DFT results

## YZn3N3 in P63/mmc
DFT (r2SCAN) results
calculated least direct gap: 0.94 eV

## NaAsTe2 in R-3m
hybrid DFT (HSE06) results
calculated least direct gap: 1.55 eV

## ThOTe in P4/nmm
r²SCAN+rVV10 results
calculated least direct gap: 0.59 eV
experiment: optical gap = 1.45 eV (at an unstated temperature, by optical absorption, on a single crystal)

## Hg3(BF4)F in I-4
hybrid DFT (HSE06) results
calculated least direct gap: 3.05 eV

## Li3PS4 in R3m
DFT (r2SCAN) results
calculated least direct gap: 2.33 eV

## Rb2LiYCl6 in Fm-3m
r²SCAN+rVV10 results
calculated least direct gap: 5.44 eV

## MgAl2Te4 in I-4
r²SCAN+rVV10 results
calculated least direct gap: 2.58 eV

## K2NiTe4 in I4/m
hybrid DFT (HSE06) results
calculated least direct gap: 1.22 eV

## Zr2HS3Br3 in P1
hybrid DFT (HSE06) results
calculated least direct gap: 3.18 eV

## KAgMgTe2 in P3m1
hybrid DFT (HSE06) results
calculated least direct gap: 1.74 eV

## TlPbTeI in Cmc21
hybrid DFT (HSE06) results
calculated least direct gap: 1.72 eV

## Li5AuN2 in C2/m
hybrid DFT (HSE06) results
calculated least direct gap: 1.78 eV

## Hg2GeSe2S2 in C2
hybrid DFT (HSE06) results
calculated least direct gap: 1.44 eV

## InI2F in P63/mmc
r²SCAN+rVV10 results
calculated least direct gap: 0.48 eV

## AlRhO3 in P63/mmc
hybrid DFT (HSE06) results
calculated least direct gap: 3.85 eV

## AgScSe2 in P-3m1
hybrid DFT (HSE06) results
calculated least direct gap: 2.13 eV

## BaHBO2 in P21/c
hybrid DFT (HSE06) results
calculated least direct gap: 6.15 eV

## Li2In2GeSe6 in Cc
r²SCAN+rVV10 results
calculated least direct gap: 1.63 eV
experiment: band gap = 2.3 eV (powder)

## Tl17O7Br3 in P63/mmc
hybrid DFT (HSE06) results
calculated least direct gap: 1.35 eV

## BaCdP2O7 in P-1
hybrid DFT (HSE06) results
calculated least direct gap: 5.90 eV

## Ti(SCN)2Cl2 in P21/c
r²SCAN+D4 results
calculated least direct gap: 1.21 eV

## Zn7Se5Br4 in I-4m2
hybrid DFT (HSE06) results
calculated least direct gap: 2.85 eV

## NaCuSe in P4/nmm
hybrid DFT (HSE06) results
calculated least direct gap: 1.22 eV

## half-Heusler ZrPdSn
hybrid DFT (HSE06) results
calculated least direct gap: 1.46 eV